DFT results

## NiAs-type AlAs, uniaxially strained by +1% along [0001]
BEEF-vdW results
remark: without LO-TO splitting
highest zone-center phonon frequency: 376 cm⁻¹
observed: unstrained AlAs (zinc blende, F-43m): highest zone-centre phonon 363 cm⁻¹ (Raman)

## InAs [Pa-3]
GGA-PBEsol results
volume: 25.6 Å³ per atom
observed: InAs (F-43m): volume 27.79 Å³/atom (diffraction)

## AlTe [Fm-3m]
HSE results
remark: without LO-TO splitting
highest zone-center phonon frequency: 132 cm⁻¹

## orthorhombic FeRu3Ga12 [Amm2, orthorhombic]
r²SCAN results
volume: 17.0 Å³ per atom

## hexagonal WPtMo2S8 [P-6m2, hexagonal]
BEEF-vdW results
volume: 20.0 Å³ per atom

## orthorhombic ordered Ga0.4Al0.6N [Imm2, orthorhombic], 5 GPa
r²SCAN results
lattice constant a: 3.105 Å
lattice constant b: 15.52 Å
lattice constant c: 4.382 Å
density: 4.567 g/cm³
mean distance to the nearest neighbour: 1.885 Å
shortest distance from N to its first shell of neighbours: 1.870 Å

## LaPdAl4Ge2 [R-3m]
SevenNet-l3i5 (machine-learned potential) results
lowest optical phonon at the zone centre (negative if imaginary): 50.16 cm⁻¹

## trigonal ordered Mg0.5Zn0.5Se [P3m1, trigonal]
MACE-MPA-0 (machine-learned potential) results
remark: without LO-TO splitting
highest zone-center phonon frequency: 272 cm⁻¹

## monoclinic LiMnCl6 [C2/m, monoclinic], with the lattice vectors of LiTcCl6
HISS results
net magnetic moment: 0.25 μB per atom

## monoclinic CsLiSnBr2Cl4 [C2, monoclinic]
r²SCAN+D3(BJ) results
theoretical band gap: 3.09 eV

## Ba2CuO3 [Immm]
OFR2 results
theoretical band gap: 0.00 eV

## rhombohedral Ca2BiTaO6 [R-3, rhombohedral]
GGA-PBEsol results
hole mass (harmonic mean over directions): 0.571 m_e
shear modulus (Hill average): 63.14 GPa
Young's modulus (Hill average): 163.7 GPa
elastic constant C11: 249.4 GPa
elastic constant C12: 117.2 GPa